At the MACE-MPA-0 (machine-learned potential) level, tetragonal MoWNi6 (P4/mmm) (periodic 1/1 multilayer) shows a polycrystalline shear modulus in the Voigt-Reuss-Hill approximation of 77.11 GPa, a Young's modulus E in the Hill approximation of 206.6 GPa, a single-crystal elastic constant C11 of 331.6 GPa, a single-crystal elastic constant C12 of 137.3 GPa, a single-crystal elastic constant C13 of 184.3 GPa and a single-crystal elastic constant C33 of 257.6 GPa. At the SevenNet-0 (machine-learned potential) level, tetragonal Nb2Fe (I4/mmm) (remark: doubtful: it relaxed to a cell whose proportions differ from the given one's by over 8%) shows a polycrystalline shear modulus in the Voigt-Reuss-Hill approximation of 35.88 GPa, a Young's modulus E in the Hill approximation of 101.9 GPa, a single-crystal elastic constant C11 of 264.5 GPa, a single-crystal elastic constant C12 of 169.2 GPa, a single-crystal elastic constant C13 of 197.9 GPa and a single-crystal elastic constant C33 of 269.8 GPa. At the MACE-MPA-0 (machine-learned potential) level, orthorhombic MnFe3Co3Pt (Pmm2) (periodic 1/1 multilayer) shows a polycrystalline shear modulus in the Voigt-Reuss-Hill approximation of 56.62 GPa, a Young's modulus E in the Hill approximation of 153.2 GPa, a frequency of the highest optical mode at Γ in the computed cell of 264.6 cm-1, a Poisson's ratio (Hill) of 0.353, a longitudinal acoustic velocity (polycrystalline average) of 4.988 km/s and a shear sound speed (polycrystalline) of 2.375 km/s. According to PET-MAD-S 1.6 (machine-learned potential), tetragonal YIrAs (I4_1md) has a polycrystalline shear modulus in the Voigt-Reuss-Hill approximation of 31.95 GPa, a Young's modulus E in the Hill approximation of 88.86 GPa, a single-crystal elastic constant C11 of 154.2 GPa, a single-crystal elastic constant C12 of 107.0 GPa, a single-crystal elastic constant C13 of 129.7 GPa and a single-crystal elastic constant C33 of 220.6 GPa. At the MACE-MPA-0 (machine-learned potential) level, Ti3Mn3O (P31m) (1 + 1 superlattice) shows a polycrystalline shear modulus in the Voigt-Reuss-Hill approximation of 33.81 GPa, a Young's modulus E in the Hill approximation of 89.96 GPa, a frequency of the highest optical mode at Γ in the computed cell of 372.1 cm-1, a Poisson's ratio (Hill) of 0.331, a longitudinal acoustic velocity (polycrystalline average) of 5.227 km/s and a shear sound speed (polycrystalline) of 2.629 km/s. According to GFN1-xTB (tight binding), hexagonal Al2AsP (P-6m2) (periodic 1/1 multilayer) has a polycrystalline shear modulus in the Voigt-Reuss-Hill approximation of 29.02 GPa, a Young's modulus E in the Hill approximation of 78.09 GPa, a frequency of the highest optical mode at Γ in the computed cell of 281.4 cm-1, a Poisson's ratio (Hill) of 0.345, a longitudinal acoustic velocity (polycrystalline average) of 5.615 km/s and a shear sound speed (polycrystalline) of 2.729 km/s. According to r2SCAN, B1 YN has a polycrystalline shear modulus in the Voigt-Reuss-Hill approximation of 128.4 GPa, a Young's modulus E in the Hill approximation of 307.7 GPa, a single-crystal elastic constant C11 of 335.4 GPa, a single-crystal elastic constant C12 of 87.21 GPa, a single-crystal elastic constant C44 of 131.3 GPa and a Poisson's ratio (Hill) of 0.198. According to PBEsol, tetragonal SnS2 (I-42d) has a polycrystalline shear modulus in the Voigt-Reuss-Hill approximation of 7.23 GPa, a Young's modulus E in the Hill approximation of 18.15 GPa, a single-crystal elastic constant C11 of 22.77 GPa, a single-crystal elastic constant C12 of 1.07 GPa, a single-crystal elastic constant C13 of 17.17 GPa and a single-crystal elastic constant C33 of 30.16 GPa. At the EAM (force field) level, monoclinic MoWPt4Pd4 (P2/m) (periodic 1/1 multilayer) shows a polycrystalline shear modulus in the Voigt-Reuss-Hill approximation of 42.53 GPa, a Young's modulus E in the Hill approximation of 119.8 GPa, a Poisson's ratio (Hill) of 0.408, a longitudinal acoustic velocity (polycrystalline average) of 4.126 km/s, a shear sound speed (polycrystalline) of 1.627 km/s and a Debye temperature Θ_D from the average sound velocity of 220.8 K. At the PET-OMat-S (machine-learned potential) level, rhombohedral SrPt2Ge (R-3m) shows a polycrystalline shear modulus in the Voigt-Reuss-Hill approximation of 27.85 GPa, a Young's modulus E in the Hill approximation of 74.53 GPa, a single-crystal elastic constant C11 of 152.9 GPa, a single-crystal elastic constant C12 of 87.55 GPa, a single-crystal elastic constant C13 of 34.26 GPa and a single-crystal elastic constant C33 of 104.5 GPa. When SiC (phase not stated) is measured, the Young's modulus is 450 GPa (approximate). When SiC (α, P63mc) is measured, the shear modulus is 177 GPa (ceramic, sintered). According to r2SCAN, 2H-SiC has a polycrystalline shear modulus in the Voigt-Reuss-Hill approximation of 202.4 GPa, a Young's modulus E in the Hill approximation of 468.5 GPa, a single-crystal elastic constant C11 of 535.6 GPa, a single-crystal elastic constant C12 of 106.0 GPa, a single-crystal elastic constant C13 of 47.43 GPa and a single-crystal elastic constant C33 of 577.3 GPa. According to MACE-MPA-0 (machine-learned potential), Hf2CoNi (P21/m) has a polycrystalline shear modulus in the Voigt-Reuss-Hill approximation of 45.75 GPa, a Young's modulus E in the Hill approximation of 123.8 GPa, a Poisson's ratio (Hill) of 0.353, a longitudinal acoustic velocity (polycrystalline average) of 4.066 km/s, a shear sound speed (polycrystalline) of 1.936 km/s and a Debye temperature Θ_D from the average sound velocity of 256.6 K. According to PET-OMAD-S+D3(BJ) (machine-learned potential), monoclinic BaSrCa4SeTe5 (C2/m) (periodic 2/2 multilayer) has a polycrystalline shear modulus in the Voigt-Reuss-Hill approximation of 25.14 GPa, a Young's modulus E in the Hill approximation of 62.87 GPa, a Poisson's ratio (Hill) of 0.250, a longitudinal acoustic velocity (polycrystalline average) of 3.923 km/s, a shear sound speed (polycrystalline) of 2.264 km/s and a Debye temperature Θ_D from the average sound velocity of 238.0 K. At the PET-MAD-S 1.6+D3(BJ) (machine-learned potential) level, RbAlAsH (R3m) shows a polycrystalline shear modulus in the Voigt-Reuss-Hill approximation of 26.55 GPa, a Young's modulus E in the Hill approximation of 64.45 GPa, a single-crystal elastic constant C11 of 82.84 GPa, a single-crystal elastic constant C12 of 27.09 GPa, a single-crystal elastic constant C13 of 15.49 GPa and a single-crystal elastic constant C33 of 61.81 GPa. According to MACE-MPA-0 (machine-learned potential), orthorhombic Rh4CuAl3 (Pmmm) has a polycrystalline shear modulus in the Voigt-Reuss-Hill approximation of 99.95 GPa, a Young's modulus E in the Hill approximation of 255.8 GPa, a Poisson's ratio (Hill) of 0.279, a longitudinal acoustic velocity (polycrystalline average) of 6.163 km/s, a shear sound speed (polycrystalline) of 3.410 km/s and a Debye temperature Θ_D from the average sound velocity of 475.9 K. At the PET-OMat-S (machine-learned potential) level, tetragonal Ta2WAl (P4/mmm) shows a polycrystalline shear modulus in the Voigt-Reuss-Hill approximation of 74.30 GPa, a Young's modulus E in the Hill approximation of 197.9 GPa, a single-crystal elastic constant C11 of 259.5 GPa, a single-crystal elastic constant C12 of 171.1 GPa, a single-crystal elastic constant C13 of 153.7 GPa and a single-crystal elastic constant C33 of 285.0 GPa. At the SevenNet-0 (machine-learned potential) level, tetragonal Ga4P2AsSb (I-4) shows a polycrystalline shear modulus in the Voigt-Reuss-Hill approximation of 25.95 GPa, a Young's modulus E in the Hill approximation of 68.27 GPa, a single-crystal elastic constant C11 of 88.68 GPa, a single-crystal elastic constant C12 of 47.48 GPa, a single-crystal elastic constant C13 of 48.00 GPa and a single-crystal elastic constant C33 of 90.17 GPa. According to PET-OMAD-S+D3(BJ) (machine-learned potential), tetragonal ZnSiAsP (P-4) (periodic 2/2 multilayer) has a polycrystalline shear modulus in the Voigt-Reuss-Hill approximation of 47.34 GPa, a Young's modulus E in the Hill approximation of 120.0 GPa, a Poisson's ratio (Hill) of 0.268, a longitudinal acoustic velocity (polycrystalline average) of 5.916 km/s, a shear sound speed (polycrystalline) of 3.332 km/s and a Debye temperature Θ_D from the average sound velocity of 410.7 K. At the PET-OMat-S (machine-learned potential) level, tetragonal CoNi3Se2S2 (P-42m) (periodic 2/2 multilayer) shows a polycrystalline shear modulus in the Voigt-Reuss-Hill approximation of 14.07 GPa, a Young's modulus E in the Hill approximation of 37.58 GPa, a Poisson's ratio (Hill) of 0.336, a longitudinal acoustic velocity (polycrystalline average) of 3.273 km/s, a shear sound speed (polycrystalline) of 1.628 km/s and a Debye temperature Θ_D from the average sound velocity of 208.0 K. At the PET-OMat-S (machine-learned potential) level, cubic Zr3AlB (Pm-3m) shows a polycrystalline shear modulus in the Voigt-Reuss-Hill approximation of 78.68 GPa, a Young's modulus E in the Hill approximation of 192.3 GPa, a single-crystal elastic constant C11 of 241.1 GPa, a single-crystal elastic constant C12 of 52.45 GPa, a single-crystal elastic constant C44 of 69.71 GPa and a frequency of the highest optical mode at Γ in the computed cell of 604.0 cm-1. At the PET-OMat-S (machine-learned potential) level, rhombohedral SmScAs2 (R-3m) shows a polycrystalline shear modulus in the Voigt-Reuss-Hill approximation of 45.28 GPa, a Young's modulus E in the Hill approximation of 113.3 GPa, a single-crystal elastic constant C11 of 133.8 GPa, a single-crystal elastic constant C12 of 42.25 GPa, a single-crystal elastic constant C13 of 53.11 GPa and a single-crystal elastic constant C33 of 119.3 GPa. At the r2SCAN level, orthorhombic Li2MnCl4 (Cmmm) shows a polycrystalline shear modulus in the Voigt-Reuss-Hill approximation of 16.08 GPa, a Young's modulus E in the Hill approximation of 40.11 GPa, a frequency of the highest optical mode at Γ in the computed cell of 348.5 cm-1, a largest local magnetic moment (spin contribution) of 4.558 Bohr magnetons, an orbital moment of the most magnetic element of 0.000 Bohr magnetons and a Poisson's ratio (Hill) of 0.247. According to rigid-ion Morse (force field), SnSiO4 (I-4m2) has a polycrystalline shear modulus in the Voigt-Reuss-Hill approximation of 38.62 GPa, a Young's modulus E in the Hill approximation of 109.0 GPa, a single-crystal elastic constant C11 of 335.5 GPa, a single-crystal elastic constant C12 of 148.1 GPa, a single-crystal elastic constant C13 of 157.2 GPa and a single-crystal elastic constant C33 of 269.9 GPa. At the PET-OMAD-S (machine-learned potential) level, monoclinic Mg2SiAl2 (P2/m) shows a polycrystalline shear modulus in the Voigt-Reuss-Hill approximation of 20.06 GPa, a Young's modulus E in the Hill approximation of 54.20 GPa, a frequency of the highest optical mode at Γ in the computed cell of 342.4 cm-1, a Poisson's ratio (Hill) of 0.351, a longitudinal acoustic velocity (polycrystalline average) of 5.978 km/s and a shear sound speed (polycrystalline) of 2.864 km/s. According to PET-OMat-S (machine-learned potential), triclinic Li3AgH4Se2S2 (P1) (periodic 1/1 multilayer) has a polycrystalline shear modulus in the Voigt-Reuss-Hill approximation of 7.13 GPa, a Young's modulus E in the Hill approximation of 19.19 GPa, a frequency of the highest optical mode at Γ in the computed cell of 2608 cm-1, a Poisson's ratio (Hill) of 0.346, a longitudinal acoustic velocity (polycrystalline average) of 3.319 km/s and a shear sound speed (polycrystalline) of 1.609 km/s. According to PBEsol, Pb2CdS3 (Immm) has a polycrystalline shear modulus in the Voigt-Reuss-Hill approximation of 27.25 GPa, a Young's modulus E in the Hill approximation of 71.73 GPa, a Poisson's ratio (Hill) of 0.316, a longitudinal acoustic velocity (polycrystalline average) of 3.732 km/s, a shear sound speed (polycrystalline) of 1.935 km/s and a Debye temperature Θ_D from the average sound velocity of 224.5 K. At the SevenNet-0 (machine-learned potential) level, cubic VFe2Si (F-43m) shows a polycrystalline shear modulus in the Voigt-Reuss-Hill approximation of 17.64 GPa, a Young's modulus E in the Hill approximation of 50.72 GPa, a single-crystal elastic constant C11 of 143.6 GPa, a single-crystal elastic constant C12 of 133.3 GPa, a single-crystal elastic constant C44 of 37.55 GPa and a frequency of the highest optical mode at Γ in the computed cell of 307.5 cm-1. At the SevenNet-0 (machine-learned potential) level, monoclinic In2Ga2AsPSb2 (P2) (periodic 1/1 multilayer) shows a polycrystalline shear modulus in the Voigt-Reuss-Hill approximation of 16.18 GPa, a Young's modulus E in the Hill approximation of 43.28 GPa, a frequency of the highest optical mode at Γ in the computed cell of 274.3 cm-1, a Poisson's ratio (Hill) of 0.338, a calculated Vickers hardness (empirical relation) of 2.443 GPa and a longitudinal acoustic velocity (polycrystalline average) of 3.580 km/s. According to MACE-MPA-0 (machine-learned potential), trigonal Y2InGaC2O2 (P3m1) (periodic 1/1 multilayer) has a polycrystalline shear modulus in the Voigt-Reuss-Hill approximation of 52.77 GPa, a Young's modulus E in the Hill approximation of 135.7 GPa, a frequency of the highest optical mode at Γ in the computed cell of 459.2 cm-1, a Poisson's ratio (Hill) of 0.286, a longitudinal acoustic velocity (polycrystalline average) of 5.543 km/s and a shear sound speed (polycrystalline) of 3.037 km/s. In the lab, HgSe (F-43m) shows a shear modulus of 14.8 GPa (isotropic average of measured elastic constants), a C11 of 62.2 GPa (zinc blende, 292 K, ultrasound), a C12 of 43.07 GPa (300 K, 10 MHz ultrasonic pulse-echo), a C44 of 23 GPa (single crystal) and a Poisson's ratio of 0.361 (isotropic average of measured elastic constants). At the r2SCAN level, zinc blende HgSe shows a polycrystalline shear modulus in the Voigt-Reuss-Hill approximation of 13.71 GPa, a Young's modulus E in the Hill approximation of 37.68 GPa, a single-crystal elastic constant C11 of 59.39 GPa, a single-crystal elastic constant C12 of 45.18 GPa, a single-crystal elastic constant C44 of 21.24 GPa and a Poisson's ratio (Hill) of 0.374. According to PET-OMat-S (machine-learned potential), NbMoW6 (Pmmn) (2 + 2 superlattice) has a polycrystalline shear modulus in the Voigt-Reuss-Hill approximation of 119.6 GPa, a Young's modulus E in the Hill approximation of 313.1 GPa, a Poisson's ratio (Hill) of 0.309, a longitudinal acoustic velocity (polycrystalline average) of 5.132 km/s, a shear sound speed (polycrystalline) of 2.700 km/s and a Debye temperature Θ_D from the average sound velocity of 354.2 K. At the PET-OMat-S (machine-learned potential) level, monoclinic Hf2Ta2InGa (P2/m) (periodic 1/1 multilayer) shows a polycrystalline shear modulus in the Voigt-Reuss-Hill approximation of 61.55 GPa, a Young's modulus E in the Hill approximation of 159.7 GPa, a Poisson's ratio (Hill) of 0.297, a longitudinal acoustic velocity (polycrystalline average) of 4.086 km/s, a shear sound speed (polycrystalline) of 2.196 km/s and a Debye temperature Θ_D from the average sound velocity of 270.8 K.